Calculated properties

When the (10-10) surface of Ti6ZnTe2 (P-62m) (12.2 Å film) is calculated with r2SCAN+rVV10+SOC, the work function is 3.71 eV.
When Cd replacing Sn (Cd<sub>Sn</sub>) in Ca<sub>3</sub>CoIn<sub>3</sub>Sn<sub>2</sub> (#189) (substituted fraction x = 1/6) is calculated with SCAN+rVV10 (remark: doubtful: it includes the strain energy of another functional's geometry), the substitution energy is 0.44 eV.
We ran N12 on the (110) face of AuCu<sub>2</sub> (#139) (6.5 Å thick layer) (remark: doubtful: it includes the strain energy of another functional's geometry) and found that its surface energy is 1.15 J/m².
We ran EAM (force field) on the (110) face of Ag<sub>2</sub>W<sub>5</sub> (#12) (4.4 Å thick layer) and found that its surface energy is 2.34 J/m².
We ran DFT (LDA) on the neutral Ga self-interstitial (Ga<sub>i</sub>) in silver gallium telluride (#115) (relative to the pure elements, supercell of 32 atoms) (remark: doubtful: it includes the strain energy of another functional's geometry) and found that its defect formation energy is 0.67 eV.
When the (110) surface of GaNbO4 (I41md) (9.3 Å film) is calculated with r2SCAN+rVV10, the electron affinity is 5.22 eV.
When the (10-10) face of Bi<sub>2</sub>Ca<sub>6</sub>Pd (#189) (21.7 Å thick layer) is calculated with DFT (LDA) (remark: doubtful: it includes the strain energy of another functional's geometry), the surface energy is 0.60 J/m².
We ran hybrid DFT (HSE06) on Ni replacing Ir (Ni<sub>Ir</sub>) in BaIrO<sub>5</sub> (#2) (substituted fraction x = 1/4) (remark: doubtful: it includes the strain energy of another functional's geometry) and found that its substitution energy is 1.77 eV.
We ran MS0 on neutral antisite Ta on the As sublattice (Ta<sub>As</sub>) (8-fold site) in tantalum diarsenide (#12) (tantalum-rich, 36 atoms/cell) (remark: doubtful: it includes the strain energy of another functional's geometry) and found that its defect formation energy is 2.59 eV.
When AlCuMg<sub>2</sub> (#99) is calculated with DFT (PBEsol), the energy of formation is -0.06 eV per atom.
Measurements on B2O3 (Cmc21) find a = 7.804 Å (powder X-ray diffraction, on the paper's own axes). When beta-boron oxide is calculated with hybrid DFT (HSE06), the lattice constant a is 7.799 Å, the lattice constant b is 4.618 Å and the lattice constant c is 4.125 Å.
When SrPt2Ge (P63/mmc) is calculated with hybrid DFT (HSE06), the density of states within about 0.2 eV of the Fermi level is 0.398 states/eV per atom.